DFT results

Calculations on ZnHgS$_2$ [P3m1] (constrained to the ZnHgSe$_2$ lattice) with HSE06 hybrid DFT yield a theoretical smallest direct gap of 0.952 eV.
With SCAN, we obtain for AlSnO$_3$ [P$\bar{3}$1m] (constrained to the AlGeO$_3$ lattice) a theoretical smallest direct gap of 3.245 eV.
With r²SCANh+SOC, we obtain for C$_7$Si [R3m] a theoretical smallest direct gap of 4.363 eV.
Calculations on TiSiO$_4$ [Pmc2$_1$] with GW (G0W0 from r²SCAN) yield a theoretical smallest direct gap of 4.968 eV.
With GLLB-SC, we obtain for Ge$_2$TiF$_8$ [C2/m] a theoretical smallest direct gap of 3.997 eV.
With r²SCAN+D3(BJ), we obtain for GaAl$_3$P$_3$Sb [Amm2] a theoretical smallest direct gap of 0.875 eV.
Calculations on LiGaS$_2$ [P$\bar{4}$m2] with HSE06 hybrid DFT yield a theoretical smallest direct gap of 3.428 eV. Measurements on LiGaS2 (Pna21) find a band gap of 3.93 eV (300 K, optical absorption).
With MS2, we obtain for InAl$_2$P$_2$As [I$\bar{4}$m2] (under uniaxial strain of -2.4% in the [110] direction) a theoretical smallest direct gap of 2.104 eV.
With HSEsol, we obtain for CsMg2Hg2As3 [Pmmm] a theoretical smallest direct gap of 0.554 eV.
Calculations on CuCd$_2$GaSe$_4$ [I$\bar{4}$] (biaxially strained by -2.4% in the (110) plane) with GLLB-SC yield a theoretical smallest direct gap of 0.977 eV.
With DFT-LDA, we obtain for h-MgO [P6$_3$/mmc] (biaxially strained by +1.5% in the (11$\bar{2}$0) plane) a theoretical smallest direct gap of 3.297 eV. In experiments on unstrained MgO (magnesia, Fm-3m), the band gap is 7.8 eV.
Calculations on CsLi2BiBr6 [R-3] (+1% biaxial strain in the (10-10) plane) with MS1 yield a theoretical smallest direct gap of 3.740 eV.
With HSE06 hybrid DFT, we obtain for InAlBP3 [Cm] (on the lattice of InAlBAs3) a theoretical smallest direct gap of 1.600 eV.
Calculations on InGaS2Se [Cmc21] (-0.75% uniaxial strain along [010]) with GW (G0W0 from r²SCAN) yield a theoretical smallest direct gap of 2.694 eV.
Calculations on BeCdO$_2$ [Pmn2$_1$] with M06-SX yield a theoretical smallest direct gap of 3.107 eV.
Calculations on CaZnPH [R-3m] with HSE06 hybrid DFT yield a theoretical smallest direct gap of 3.018 eV.
With DSH, we obtain for SrCaO$_2$ [P4/mmm] (at 2 GPa) a theoretical smallest direct gap of 6.474 eV.
With HISS+SOC, we obtain for Ba3Bi2 [R-3] (remark: doubtful: the gap is so narrow that the bands may be crossed or inverted) a theoretical smallest direct gap of 0.124 eV.
Calculations on SnPt3S8 [C2/m] with HSE06+D3(BJ) yield a theoretical smallest direct gap of 1.661 eV.
Calculations on Ti$_2$Sn$_3$S$_{10}$ [P$\bar{3}$m1] with HSE06+D3(BJ) yield a theoretical smallest direct gap of 1.340 eV, a hole effective mass m$_h$* harmonically averaged over directions of 0.838 m₀, a Voigt–Reuss–Hill shear modulus of 30.52 GPa, a VRH Young's modulus of 74.93 GPa, a single-crystal elastic constant C11 of 155.8 GPa and a single-crystal elastic constant C12 of 36.28 GPa.
Calculations on Al$_5$P$_3$As$_2$ [Imm2] (at 1 GPa) with r2SCAN meta-GGA yield a theoretical smallest direct gap of 1.794 eV.
With evGW@r²SCAN, we obtain for MgZn$_3$Te$_4$ [P$\bar{4}$m2] a theoretical smallest direct gap of 2.945 eV. When MgZn3Te4 (alloy, F-43m) is measured, the band gap is 2.4 eV (UV-vis-NIR transmittance).
With rMS-RPBEl, we obtain for Rb$_2$ZrCl$_2$I$_4$ [C2/m] (biaxially strained by +1.5% in the (001) plane) a theoretical smallest direct gap of 2.377 eV.
Calculations on GaAl$_3$P$_3$As [Pmm2] with r²SCAN+D4 yield a theoretical smallest direct gap of 1.848 eV.